Calculated properties

WC gives cubic Cs₂PdF₆ (Fm3̄m, cubic) (under uniaxial strain of -1% in the [111] direction) a mean atomic volume of 18.7 Å3/atom. As measured, unstrained Cs2PdF6 (Fm-3m) has a volume of 20.25 Å³/atom (diffraction).
GFN1-xTB (tight binding) predicts that rhombohedral InGa₃P₄ (R3m, rhombohedral) ((112̄0) in-plane biaxial strain of +1.6%) has a mean atomic volume of 23.7 Å3/atom.
PET-OMat-S (machine-learned potential) predicts that PdNi4Si10 (Immm) has a mean atomic volume of 13.9 Å3/atom.
PBEsol predicts that RhCo3 (P-6m2) (+3.6% uniaxial strain along [0001]) has a mean atomic volume of 11.5 Å3/atom.
LDA gives orthorhombic Sn₄CGe₃ (Amm2, orthorhombic) a mean atomic volume of 23.9 Å3/atom.
PBE+D3(BJ) gives monoclinic SrZrC₂I₂ (Cm, monoclinic) ((001) in-plane biaxial strain of +1.6%) a mean atomic volume of 24.8 Å3/atom.
LDA predicts that rhombohedral HgCdSTe (R3m, rhombohedral) has a mean atomic volume of 27.8 Å3/atom.
PBE predicts that trigonal HfZr₂N₃ (P3̄m1, trigonal) (under uniaxial strain of +2.25% in the [0001] direction) has a mean atomic volume of 12.1 Å3/atom.
LAK gives Co (Fm-3m) a mean atomic volume of 11.6 Å3/atom. In experiments on it, the volume is 11.13 Å³/atom (291 K, diffraction).
PBE gives monoclinic Mo₂SiGe₃ (Pm, monoclinic) (10 GPa) a mean atomic volume of 14.8 Å3/atom.
PBEsol gives tetragonal CuZn (P4/mmm, tetragonal) a mean atomic volume of 12.4 Å3/atom. Measurements on CuZn (Pm-3m) find a volume of 12.77 Å³/atom (diffraction).
PBE+D3(BJ) predicts that VReS2Te2 (P-6m2) has a mean atomic volume of 20.5 Å3/atom.
PET-OMAD-S (machine-learned potential) predicts that monoclinic SnSi₃C₂Ge₂ (Pm, monoclinic) (20 GPa) has a mean atomic volume of 13.5 Å3/atom.
PET-MAD-S 1.6 (machine-learned potential) gives hexagonal cesium chloride (CsCl) (P6₃/mmc, hexagonal) a mean atomic volume of 52.4 Å3/atom. In the lab, CsCl (Pm-3m) shows a volume of 34.84 Å³/atom (diffraction).
PBEsol gives tetragonal Cu₂ZrPd (P4/mmm, tetragonal) a mean atomic volume of 14.8 Å3/atom.
SevenNet-l3i5 (machine-learned potential) predicts that Pd3Ni3Mn2N2 (P4mm) (-1.6% uniaxial strain along [001]) has a mean atomic volume of 12.5 Å3/atom.
PET-MAD-S 1.6 (machine-learned potential) predicts that orthorhombic Ag₄Cu₃In₃ (Amm2, orthorhombic) (10 GPa) has a mean atomic volume of 15.7 Å3/atom.
revPBE predicts that cubic FeCo₃ (Pm3̄m, cubic) has a mean atomic volume of 11.4 Å3/atom.
r²SCAN gives trigonal Al₂NP (P3m1, trigonal) (15 GPa) a mean atomic volume of 13.5 Å3/atom.
PBE gives tetragonal SrMnSO₂ (P4/mmm, tetragonal) (remark: not the ground state) a mean atomic volume of 14.7 Å3/atom.
r²SCAN gives monoclinic Mg₃Zn₂CdO₆ (Pm, monoclinic) a mean atomic volume of 12.5 Å3/atom.
PBEsol gives orthorhombic K₂AgVSe₄ (Fddd, orthorhombic) ((001) in-plane biaxial strain of -2%) a mean atomic volume of 27.0 Å3/atom. In experiments on unstrained K2AgVSe4 (Fddd), the volume is 28.67 Å³/atom (diffraction).
PBEsol predicts that hexagonal titanium monoselenide (TiSe) (P6₃/mmc, hexagonal) has a mean atomic volume of 16.5 Å3/atom. In the lab, TiSe (P63/mmc) shows a volume of 17.06 Å³/atom (diffraction).
PBE predicts that Cu3ZnO4 (Imm2) has a mean atomic volume of 11.4 Å3/atom.
PBEsol gives SiSn (P63mc) (at 2 GPa) a mean atomic volume of 26.1 Å3/atom.
PBE gives monoclinic In₂GeSiO₇ (C2/m, monoclinic) (0% unlike-species pairs, C2/m ordering) a mean atomic volume of 12.9 Å3/atom.
PBEsol gives GaAlN2 (Pmc21) a mean atomic volume of 10.9 Å3/atom.
PBE gives BaCaCd4Sb4 (P2/m) (+1.5% uniaxial strain along [010]) a mean atomic volume of 31.7 Å3/atom.
r²SCAN predicts that cubic calcium zirconium oxide has a mean atomic volume of 13.8 Å3/atom. As measured, it has a volume of 12.99 Å³/atom (diffraction).
PET-MAD-S 1.6 (machine-learned potential) gives tetragonal BaFe₂PAs (I4mm, tetragonal) a mean atomic volume of 18.7 Å3/atom.
PBEsol predicts that Ba2FeNbO6 (P4/mmm) (P4/mmm order with 67% unlike pairs) has a mean atomic volume of 13.1 Å3/atom.
PBE gives monoclinic Li₂GaAlO₄ (C2/m, monoclinic) ((001) in-plane biaxial strain of -1%) a mean atomic volume of 8.6 Å3/atom.